DFT results

[DFT (PBEsol)] tetragonal ordered Cs0.5Na0.5Br in P4/nmm, (001) plane strained biaxially by +0.75%: volume = 38.0 Å³ per atom
[HSE06+D3] C7H4BrNO in P21: volume = 12.0 Å³ per atom [measured: volume = 11.71 Å³/atom (100 K, diffraction)]